Compound & Symmetry & System & experiment & Functional & Remark & Result \\
\hline
rock-salt BaSe & - & +2% biaxial strain in the (001) plane & unstrained BaSe (cubic, Fm-3m): density = 5.02 g/cm³ (298 K) & GGA-PBEsol & - & calculated density 4.924 g/cm^3; mean NN distance 3.260 Å; shortest center-to-vertex distance in the Se coordination polyhedron 3.260 Å; first-shell Se bond distance (max.) 3.345 Å; out-of-plane strain ε$_{⊥}$ for the (001) orientation -0.577 % \\
TiTaCN & P3m1 & - & - & AM05 & - & D(E) averaged from about 0.2 eV below to about 0.2 eV above E$_{F}$ 0.273 states/eV per atom; average Fermi velocity 4.346 10⁵ m/s \\
Ba & Fm-3m & - & Ba (Im-3m): volume = 63.44 Å³/atom (300 K, diffraction) & WC & - & average volume per atom 50.1 Å^3/atom \\
cubic Na$_{2}$S & - & at 3 GPa & - & DFT-LDA & - & calculated energy band gap 2.58 eV \\
cristobalite-type BPO$_{4}$ & - & - & - & GGA-PBEsol & - & lowest optical phonon frequency at Γ (imaginary shown as negative) 225.3 cm-1; average lattice thermal conductivity at 300 K 47.40 W m-1 K-1; in-plane (⊥ c) lattice thermal conductivity at 300 K 49.70 W m-1 K-1; c-axis lattice thermal conductivity at 300 K 42.80 W m-1 K-1; average κ$_{L}$ at 300 K (isotopically pure) 47.61 W m-1 K-1 \\
SnSiO$_{4}$ & I4$_{1}$/a & - & - & PET-OMAD-S (machine-learned potential) & without LO-TO splitting & highest optical phonon frequency at Γ 881 cm-1 \\
wurtzite BP & - & - & - & vdW-DF-cx & - & lowest optical phonon frequency at Γ (imaginary shown as negative) 207.2 cm-1 \\
InBN$_{2}$ & P-4m2 & +1% biaxial strain in the (001) plane & - & GGA-PBEsol & - & out-of-plane strain ε$_{⊥}$ for the (001) orientation -0.729 % \\